HSE06 predicts that Rb2HgGeTe4 [I-42m] has a calculated least direct gap of 1.33 eV. HSE06 predicts that HoZnAsO [P4/nmm] (remark: 4f levels left out) has a calculated least direct gap of 1.77 eV. HSE06 gives stannite Cu2HgGeTe4 [I-42m] a calculated least direct gap of 0.37 eV and a calculated band gap with spin-orbit coupling of 0.12 eV. HSE06 predicts that BaZnPF [P4/nmm] has a calculated least direct gap of 1.22 eV. When Ga2S3 (Cc) is measured, the band gap is 3.05 eV (monoclinic, single crystal, 300 K, thermoreflectance). HSE06 predicts that monoclinic Ga<sub>2</sub>S<sub>3</sub> [Cc] has a calculated least direct gap of 2.96 eV. HSE06 gives Lu2MgO4 [Cmcm] a calculated least direct gap of 5.25 eV. HSE06 predicts that SrGa<sub>2</sub>As<sub>2</sub>O<sub>7</sub> [R32] has a calculated least direct gap of 5.53 eV, a calculated band gap with spin-orbit coupling of 5.39 eV, a density of 4.15 g/cm³ and an energy above competing phases of -5 meV/atom. HSE06 gives cubic RbClO<sub>4</sub> [F-43m] a calculated least direct gap of 7.23 eV and a calculated band gap with spin-orbit coupling of 7.23 eV. Experimentally, SiC (F-43m) has a smallest direct gap of 5.8 eV (3C, X5v-X1c critical point transition, assigned with band calculation, reflectivity). HSE06 gives zincblende SiC a calculated least direct gap of 5.72 eV. In experiments on In2Ge2O7 (C2/m), the band gap is 4.43 eV. r2SCANh gives cubic In<sub>2</sub>Ge<sub>2</sub>O<sub>7</sub> a calculated least direct gap of 3.07 eV, a calculated band gap with spin-orbit coupling of 3.03 eV, a density of 7.08 g/cm³ and an energy above competing phases of -6 meV/atom. HSE06 predicts that K2ZnGeTe4 [I-42m] has a calculated least direct gap of 1.36 eV. When MgBr2 (P-3m1) is measured, the band gap is 8.2 eV. r2SCAN+U gives MgBr2 [P-3m1] a calculated least direct gap of 5.27 eV and a calculated band gap with spin-orbit coupling of 5.12 eV.